First-principles data

Crystal	Space group	Case	Method	Remark	Result	expt.
CdCl2	R-3m	-	LDA	-	cell volume per atom 23.2 Å³ per atom	volume = 24.94 Å³/atom (diffraction)
Co2NiAg	R3m	-	MACE-MPA-0 (machine-learned potential)	without LO-TO splitting	highest Γ-point phonon frequency 241 cm^-1	-
TiBiSc2O6	R3	-	revPBE	doubtful: it includes the strain energy of another functional's geometry	formation energy from the elements -2.62 eV atom⁻¹	-
Zr₃Te₂S	R32	-0.8% equibiaxial strain in (0001)	PBE	-	lowest q = 0 optical phonon frequency ν_opt (minus sign if imaginary) 113.5 cm^-1	-
Ge₄TeSe₃	R3m	-	PET-OMAD-S (machine-learned potential)	-	incompressibility 38 GPa	Ge4TeSe3 (alloy, P63mc): bulk modulus = 20 GPa (synchrotron powder XRD in a diamond anvil cell)
GeGa2Se2Te2	I-4m2	-	r2SCAN	-	density of states N(E) averaged over approximately EF ± 0.2 eV 0.372 states/eV per atom	-
Sc₃InO₆	R3	-	MACE-MPA-0 (machine-learned potential)	-	cell volume per atom 12.3 Å³ per atom	-
Na₂AgBi₃S₆	C2/m	-0.5% equibiaxial strain in (001)	PBE	-	calculated band gap Eg 0.88 eV	-
Lu₂GaAlO₆	R3	-	PBEsol	doubtful	hole eff. mass (directional harmonic avg.) 1.916 m_0	-
CaSrO₂	P4/mmm	-	SCAN	doubtful: it includes the strain energy of another functional's geometry	formation energy from the elements -3.11 eV atom⁻¹	-
LaSc₂Ga₃N₆	P3m1	-	PBE	-	density of states N(E) averaged over approximately EF ± 0.4 eV 0.110 states/eV per atom	-
PbSb2O6-type SrSb2O6	P-31m	-3% uniaxial strain along [0001], other dimensions held	PBEsol	-	hole eff. mass (directional harmonic avg.) 3.342 m_0; strain energy 4.866 meV per atom; applied uniaxial stress (σ > 0 for tension) -3.254 GPa	-
InAlSb₂	R3m	-	PBE	-	cell volume per atom 33.1 Å³ per atom	-
MoReS₄	-	atomically thin sheet	LDA	-	cell parameter a 3.061 Å; cell parameter along the b axis 5.411 Å; mean NN distance 2.366 Å; thickness between the outermost atoms 3.289 Å; minimum first-shell distance around Re 2.350 Å; first-shell Re bond distance (max.) 2.381 Å	-
GaB₂Al₃As₆	P31m	-	PBEsol	-	cell volume per atom 19.5 Å³ per atom	-
YGa₂BN₄	P3m1	using the ScGa₂BN₄ cell parameters	r2SCAN	-	CBM effective mass 0.27 m_0	-
CsFeS₂	Immm	+1.5% [010] uniaxial strain	r2SCAN+rVV10	-	calculated direct band gap 1.637 eV	-
CdCuAl4O8	F-43m	-	PBE	doubtful: it includes the strain energy of another functional's geometry	formation energy from the elements -2.28 eV atom⁻¹	-
GaAlO3	R32	on the lattice of InAlO3	r2SCAN	-	CBM effective mass 0.27 m_0	-
ZrTiSi₄	C2/m	-	MACE-MPA-0 (machine-learned potential)	-	cell volume per atom 15.5 Å³ per atom	-
Cs₂SnI₆ (cesium tin(IV) iodide)	Fm3̄m	-	PBEsol	-	incompressibility 11 GPa	-
TaNbCN	P4/mmm	-	PET-MAD-S 1.6 (machine-learned potential)	-	formation energy from the elements -0.90 eV atom⁻¹	-
Mn2NiCdSb2	R3m	-1% biaxial strain in the (10-10) plane	MACE-MPA-0 (machine-learned potential)	-	cell volume per atom 21.4 Å³ per atom	-
CsRbHfCl₆	F4̄3m	-	SevenNet-l3i5 (machine-learned potential)	-	incompressibility 10 GPa	-
SnSe (tin selenide)	-	atomically thin sheet	HSE06@PBE	-	VBM depth below vacuum 4.60 eV	-
Ti₄Co₇Ge₆	Im3̄m	-	PBEsol	doubtful	density of states N(E) averaged over approximately EF ± 0.4 eV 0.619 states/eV per atom	-
C15b MgCu₄Sn	-	under 16 GPa pressure	PBE	-	cell parameter a 6.818 Å; ρ 8.325 g/cc; mean NN distance 2.544 Å; minimum first-shell distance around Sn 2.827 Å; first-shell Sn bond distance (max.) 2.952 Å; ΔV/V -11.28 %	MgCu4Sn (F-43m) at ambient pressure: a = 7.042 Å
cubic barium titanate	-	under uniaxial strain of +1% in the [110] direction, other dimensions fixed	rigid-ion Morse (force field)	without LO-TO splitting	highest Γ-point phonon frequency 640 cm^-1	unstrained BaTiO3 (tetragonal perovskite, P4mm): highest zone-centre phonon = 520 cm⁻¹ (powder, 300 K, Raman spectroscopy)
In3AsSb2	I-4m2	+2.25% biaxial strain in the (001) plane, other dimensions held	PBEsol	-	lowest q = 0 optical phonon frequency ν_opt (minus sign if imaginary) 38.43 cm^-1	-
LiAg2Bi	Fm-3m	-	PBEsol	-	cell volume per atom 19.7 Å³ per atom	-
IrPtCoAl₃	P4mm	+0.8% [100] uniaxial strain	PBEsol	-	lattice constant c 9.462 Å; ρ 11.17 g/cc; mean NN distance 2.540 Å; minimum first-shell distance around Ir 2.584 Å; first-shell Ir bond distance (max.) 3.014 Å; ⟨ε⊥⟩ -0.307 %	-
MoVS₄	P6̄m2	using the MoVSe₄ cell parameters	rev-vdW-DF2	doubtful: the average over energy may be far from the value at the Fermi level itself, and can even change the other way	density of states N(E) averaged over approximately EF ± 0.2 eV 0.293 states/eV per atom	-